LDA predicts that In2Ga2NSb3 (space group P3m1, #156) has a density of states within about 0.2 eV of the Fermi level of 0.284 states/eV per atom.
HSEsol predicts that V2ZrCo3 (space group P4/mmm) has a density of states within about 0.2 eV of the Fermi level of 0.385 states/eV per atom, a spin polarisation near the Fermi level of 21.27 % and a largest spin moment on one atom of 1.805 μB.
Measurements on Fe3Se4 (C2/m) find an ordered moment of 2.27 μB (monoclinic Cr3S4 type, powder, for Fe, 4.2 K, neutron diffraction). LAK predicts that Fe3Se4 (space group C2/m, #12) has a density of states within about 0.2 eV of the Fermi level of 0.440 states/eV per atom, a spin polarisation near the Fermi level of -6.98 % and a largest spin moment on one atom of 2.437 μB.
HSE12s predicts that Sc2FeAg (space group P4/mmm) has a density of states within about 0.2 eV of the Fermi level of 0.382 states/eV per atom and a mean Fermi velocity of 6.067 10⁵ m/s.